Computed values

With r2SCAN0, we obtain for BeSiO3 (C2221) a calculated smallest direct gap of 9.51 eV, a volumetric mass density of 3.09 g cm⁻³ and an energy relative to competing phases of 149 meV/atom.

Calculations on ZnPb2F6 (Fmm2, orthorhombic) with hybrid DFT (HSE06) yield a calculated smallest direct gap of 6.38 eV, a volumetric mass density of 7.39 g cm⁻³ and an energy relative to competing phases of 26 meV/atom.

Calculations on Li2CaGeO4 (I-42m) with hybrid DFT (HSE06) yield a calculated smallest direct gap of 6.22 eV, a volumetric mass density of 3.63 g cm⁻³ and an energy relative to competing phases of -5 meV/atom.

With hybrid DFT (HSE06), we obtain for CsMgI3 (Pm-3m) a calculated smallest direct gap of 2.54 eV. When CsMgI3 (CsNiCl3 type, P63/mmc) is measured, the band gap is 4.8 eV (approximate value).

With HSEsol, we obtain for double perovskite Cs2AgInBr6 (Fm-3m) a calculated smallest direct gap of 1.25 eV, a volumetric mass density of 4.93 g cm⁻³ and an energy relative to competing phases of 5 meV/atom. Measurements on it find an optical gap of 2.36 eV (powder, diffuse reflectance).

Calculations on CdTl2GeS4 (I-42m, tetragonal) with hybrid DFT (HSE06) yield a calculated smallest direct gap of 1.47 eV.

With DFT (r2SCAN), we obtain for chromium trisulfide (Pnnm, orthorhombic) a calculated smallest direct gap of 1.14 eV.

With hybrid DFT (HSE06), we obtain for SbCNCl6 (I4) a calculated smallest direct gap of 3.41 eV.

With hybrid DFT (HSE06), we obtain for BiMgSrF (P4/nmm, tetragonal) a calculated smallest direct gap of 1.40 eV, a volumetric mass density of 5.76 g cm⁻³ and an energy relative to competing phases of 31 meV/atom.

With DFT (PBE), we obtain for Pb3SiO5 (P21, monoclinic) a calculated smallest direct gap of 2.23 eV.

With hybrid DFT (HSE06), we obtain for InLiCs2F6 (Fm-3m, cubic) a calculated smallest direct gap of 7.74 eV.

Calculations on MgBi2Se4 (R-3m, rhombohedral) with hybrid DFT (HSE06) yield a calculated smallest direct gap of 1.20 eV.

Calculations on sodium tellurite (Cc, monoclinic) with r2SCANh yield a calculated smallest direct gap of 4.40 eV and a volumetric mass density of 4.14 g cm⁻³.

Calculations on AgAuS (C2/m) with hybrid DFT (HSE06) yield a calculated smallest direct gap of 1.67 eV and a calculated fundamental gap including spin–orbit effects of 1.55 eV.

Calculations on (SOCl2)(PO2Cl3) (P1) with r2SCAN+rVV10 yield a calculated smallest direct gap of 3.51 eV.

Calculations on GaGe2As (R3m, rhombohedral) with hybrid DFT (HSE06) yield a calculated smallest direct gap of 1.11 eV.